{"formula": "bromoform (CHBr3)", "sg": "P63", "case": "at 4 GPa", "xc": "r2SCAN+D3(BJ)", "volume per atom [Å^3/atom]": 19.3}
{"formula": "C2H7N3S2", "sg": "P-1", "xc": "rVV10", "lowest optical-branch frequency at the BZ center (negative for an imaginary mode) [1/cm]": 60.93}
{"formula": "trigonal Ni-Cu compound NiCu5", "sg": "P-3m1, #164", "xc": "r²SCAN", "volume per atom [Å^3/atom]": 11.3}
{"formula": "Mg3CdZn3O7", "sg": "R3m", "case": "-1.2% biaxial strain in the (0001) plane", "xc": "GGA-PBEsol", "hole eff. mass (directional harmonic avg.) [m₀]": 0.594, "strain energy Es [meV per atom]": 2.749, "average in-plane stress (tensile positive) [GPa]": -2.775}
{"formula": "cubic Ti-Al compound TiAl7", "sg": "Fm-3m, #225", "xc": "HSEsol", "remark": "doubtful", "Hill-averaged shear modulus GH [GPa]": 33.95, "Hill-averaged Young's modulus [GPa]": 91.61, "elastic constant C44 [GPa]": 36.24, "ν (Hill average)": 0.349, "speed of sound (longitudinal, polycrystalline) [km/s]": 6.857, "transverse acoustic velocity vT in polycrystalline form [km/s]": 3.302}
{"formula": "monoclinic C2H6Cl2SO", "sg": "P2_1, #4", "case": "at 4 GPa", "xc": "r2SCAN+D3(BJ)", "unit-cell edge length a [angstrom]": 5.265, "unit-cell parameter b [angstrom]": 6.532, "lattice parameter c [angstrom]": 7.433, "ρ_calc [g/cm^3]": 1.990, "mean nearest-neighbour (NN) spacing [angstrom]": 1.336, "minimum distance from H to its nearest neighbors [angstrom]": 1.081}
{"formula": "delafossite CuInO2", "case": "+1.5% shear, axes [1-100] and [11-20]", "xc": "HISS", "calculated direct band gap [eV]": 3.684, "strain energy Es [meV per atom]": 0.596, "σ_shear [GPa]": 0.943}
{"formula": "tetragonal strontium tungsten nickel arsenide (SrWNiAs2)", "sg": "I-4m2, #119", "xc": "r²SCAN", "lowest optical-branch frequency at the BZ center (negative for an imaginary mode) [1/cm]": 82.29}
{"formula": "monoclinic strontium tungsten oxide (Sr3WO6)", "sg": "C2/m, #12", "xc": "GW (G0W0 from HSE06)", "optical absorption threshold at 10 per micron [eV]": 5.648, "R(589 nm) [%]": 10.58, "refractive index at 589 nm": 1.964, "k (589 nm)": 0.000, "refractive index at 193 nm": 2.748, "k (193 nm)": 1.099}
{"formula": "monoclinic indium aluminum phosphide (In2AlP3)", "sg": "C2/m, #12", "case": "biaxial ε∥ = +2.25%, (001) plane", "xc": "r²SCAN", "longest P–X distance (X = first-shell neighbor) [angstrom]": 2.823, "out-of-plane strain normal to (001) [%]": -2.808}
{"formula": "cubic copper selenide (Cu2Se)", "sg": "Pn-3m, #224", "xc": "GGA-PBEsol", "elastic constant C11 [GPa]": 60.60, "elastic constant C12 [GPa]": 59.74, "elastic constant C44 [GPa]": -1.32}
{"formula": "monoclinic platinum silicide (PtSi2)", "sg": "C2/m, #12", "xc": "GGA-PBEsol", "volume per atom [Å^3/atom]": 15.5}
{"formula": "orthorhombic Ti-Hf-In compound Ti12HfIn3", "sg": "Imm2, #44", "case": "at 6 GPa", "xc": "GGA-PBEsol", "electronic density of states near the Fermi level (within about 0.4 eV) [states/eV per atom]": 1.151}
{"formula": "PdSe6Br2", "sg": "P-1", "xc": "B3LYP", "calculated direct band gap [eV]": 1.855}
{"formula": "monoclinic Hg4Se3S", "sg": "Cm, #8", "xc": "LDA", "remark": "doubtful: it includes the strain energy of another functional's geometry", "E_form [eV atom⁻¹]": -0.14}
{"formula": "tetragonal BaEuCu2Se2F2", "sg": "P4mm, #99", "case": "biaxial ε∥ = +1%, (001) plane", "xc": "GGA-PBEsol", "volume per atom [Å^3/atom]": 18.4}
{"formula": "trigonal WTi2SiC4", "sg": "P3m1, #156", "xc": "GGA-PBEsol", "E_form [eV atom⁻¹]": 0.07}
{"formula": "Ba5SrLa2Cd8", "sg": "I4/mmm", "xc": "PET-MAD-S 1.6 (machine-learned potential)", "Hill-averaged shear modulus GH [GPa]": 14.47, "Hill-averaged Young's modulus [GPa]": 37.30, "elastic constant C11 [GPa]": 51.00, "elastic constant C12 [GPa]": 13.20, "elastic constant C13 [GPa]": 23.26, "elastic constant C33 [GPa]": 43.00}
{"formula": "tetragonal Ti-Ir-Ni compound TiIr2Ni", "sg": "I-4m2, #119", "case": "in the TiCo2Ni lattice", "xc": "LDA", "net spin moment [μ_B/atom]": 0.00}
{"formula": "hexagonal Mn-Ni compound MnNi5", "sg": "P-62m, #189", "xc": "LDA", "net spin moment [μ_B/atom]": 0.86}
{"formula": "Hf5Al", "sg": "P-62m", "xc": "r²SCAN", "calculated band gap [eV]": 0.00}
{"formula": "MnCo2Al", "sg": "P4/mmm", "xc": "OFR2", "remark": "doubtful: it includes the strain energy of another functional's geometry", "E_form [eV atom⁻¹]": -0.38, "expt.": "MnCo2Al (alloy, Pm-3m): formation enthalpy = -110.4 kJ/mol (298 K, high-temperature direct synthesis calorimetry)"}
{"formula": "tetragonal Hf-Au compound Hf5Au3", "sg": "P4/mmm, #123", "xc": "GGA-PBEsol", "electronic density of states near the Fermi level (within about 0.2 eV) [states/eV per atom]": 0.719, "Hill-averaged shear modulus GH [GPa]": 37.89, "Hill-averaged Young's modulus [GPa]": 104.7, "elastic constant C11 [GPa]": 197.3, "elastic constant C12 [GPa]": 102.1, "elastic constant C13 [GPa]": 142.9}
{"formula": "rhombohedral scandium oxide (Sc2O3)", "sg": "R-3c, #167", "xc": "GW (G0W0 from PBE)", "calculated direct band gap [eV]": 6.554, "expt.": "Sc2O3 (Ia-3): band gap = 5.9 eV (single crystal)"}